Calculated properties

SrO₂ (strontium oxide) in I4/mmm, (001) surface plane by DFT-r2SCAN → E_vac − E_VBM 5.1 eV
Ni-Zn compound Ni₁₃Zn₃ in I4/mmm by DFT-r2SCAN → rigidity modulus 86 GPa, Young's modulus E 226 GPa
Sr₂Ga₂O₅ (strontium gallium oxide) in Pbca by DFT-r2SCAN → bulk modulus K 71 GPa
Zr-Rh-Ga compound ZrRhGa in P6̄2m by DFT-r2SCAN → magnetic moment 0.0 μB/atom
MnRh6Zn5 in Cmmm by r²SCAN, from the Fermi surface → mean plasma energy ħω_p 3.59 eV
CaGeO3 wollastonite in P-1 by DFT-HSE06 → volume per atom 15 Å³ per atom; vs experiment: volume = 14.31 Å³/atom (diffraction)
Cs₂CdTe₂ (cesium cadmium telluride) in Ibam, (110) surface plane by DFT-r2SCAN → surface energy per unit area 0.1 J/m2
Co-Ir compound CoIr₄ in I4/m by DFT-r2SCAN (remark: the magnetic order is undecided) → magnetic moment 0.0 μB/atom
AgZnInSe3 in Cm by DD-r²SCANH with spin-orbit coupling → calculated E_g 1.1 eV
orthorhombic perovskite LaGaO₃ by r²SCAN0 → calculated direct band gap 6.91 eV, volumetric mass density 7.35 g/cm³, signed distance to the hull of all other phases (positive above) -23 meV atom⁻¹; vs experiment: band gap = 4.4 eV, density = 7.208 g/cm³ (perovskite, from unit-cell volume)
Pd-Cu compound Pd₄Cu in I4/m by DFT-r2SCAN → maximum local magnetic moment 0.31 μB, magnetic polarization J 0.20 T, magnitude of the spin polarization at the Fermi level 60 %, E(lowest non-FM order) − E(FM) 7.7 meV per magnetic atom
YHf₂N₃ (yttrium hafnium nitride) in P3̄m1, (101̄1) surface plane by DFT-r2SCAN → electron work function 2.5 eV
Sc₂InN (scandium indium nitride) in P6₃/mmc, interstitial O atom by DFT-PBEsol → binding energy (BE) of one additional O atom 3.99 eV, excess volume of the cell with one added O atom over the pristine cell 8.6 Å3, total magnetic moment of the cell with one extra O atom relative to the pristine cell 0.00 μB
Ga₅As₃Se₃ in Pmm2 by DFT-HSE06 → calculated E_g 1.4 eV; vs experiment: Ga2.5As1.5Se1.5 (alloy, sphalerite, F-43m): band gap = 1.6 eV (conductivity and Hall vs temperature)
RbPaO3 in Pm-3m, (210) surface by DFT-r2SCAN → surface energy per unit area 1.1 J/m2
V2O2(OH)3 in Cm by r²SCAN+D4 → rigidity modulus 56 GPa, Young's modulus E 141 GPa
Rh-Hf-Sn compound Rh₂HfSn in I4/mmm by DFT-r2SCAN → bulk modulus K 197 GPa
Ta2S in Cmcm, no spin by optB86b-vdW → volumetric mass density 11.95 g/cm³, total DOS at the Fermi energy 0.669 per eV per atom
MgPdTe (magnesium palladium telluride) in F4̄3m, (100) surface plane by DFT-r2SCAN → electron work function 4.1 eV
Rh3SnB in P4/mbm, (001) surface, sites: 1 by RPA, on RPBE's structures → H adsorption energy (RPA) -0.32 eV
(101) orthorhombic PtSi surface in Pnma by RPBE → RPBE-calculated hydrogen adsorption energy ΔE_H* -0.26 eV
Hf₆C₅N in C2/m, dilute Cu impurity by DFT-r2SCAN → solution energy of Cu 2.19 eV, enthalpy of solution of Cu at saturation 2.24 eV, ΔV per Cu atom 10.7 Å3, ΔH_sol(saturation) − ΔH_sol(elemental reference) 0.05 eV
CaBiCrO₅ (calcium bismuth chromium oxide) in Pbca by DFT-r2SCAN → volumetric mass density 5.42 g/cm³, signed distance to the hull of all other phases (positive above) 18 meV atom⁻¹, cohesive energy E_c 4.94 eV atom⁻¹
FeSi4P4 in P1, (100) surface, no spin by DFT-r2SCAN → surface energy per unit area 1.4 J/m2